Formula	Space group	Case	Method	Remark	Result	experiment
alpha-NaOH	Cmcm, no. 63	-1% uniaxial strain along [100]	PET-OMAD-S (machine-learned potential)	doubtful: it relaxed to a cell whose proportions differ from the given one's by over 8%	average volume per atom 10.2 Å3/atom	unstrained NaOH (P21/m): volume 10.98 Å³/atom (diffraction)
Hf3WO8	Amm2	-	PET-OMat-S (machine-learned potential)	-	min. optical phonon freq. at Γ (imag. as negative) 90.39 cm-1	-
PbSnP2	R3m, no. 160	+3% biaxial strain in the (0001) plane	LDA	-	strain-induced change in total energy 14.21 meV atom⁻¹; average in-plane normal stress (+ tensile, − compressive) 2.410 GPa	-
PbSiAs2	R3m, no. 160	-	LDA	doubtful: the cell is unstable against strain in DFT	elastic stiffness c11 74.86 GPa; elastic stiffness c12 20.64 GPa; elastic stiffness c13 5.32 GPa; elastic stiffness c33 31.37 GPa; elastic stiffness c44 -5.50 GPa	-
Pb3CdTe4	Imma, no. 74	-2.4% biaxial strain in the (100) plane, other dimensions held	GFN1-xTB (tight binding)	-	strain-induced change in total energy 26.27 meV atom⁻¹; average in-plane normal stress (+ tensile, − compressive) -6.383 GPa	-
Zr2CSn MAX phase	-	-0.75% biaxial strain in the (0001) plane	PET-OMat-S (machine-learned potential)	-	strain-induced change in total energy 1.642 meV atom⁻¹; average in-plane normal stress (+ tensile, − compressive) -1.952 GPa	-
Sr2AlTaO6	P4/mmm, no. 123	+0.5% biaxial strain in the (001) plane	PBE	-	strain-induced change in total energy 0.639 meV atom⁻¹; average in-plane normal stress (+ tensile, − compressive) 1.812 GPa	-
Si	C2/m	+0.8% biaxial strain in the (001) plane	r2SCAN	-	average volume per atom 21.2 Å3/atom	unstrained Si (Fd-3m): volume 20.02 Å³/atom (298 K, diffraction)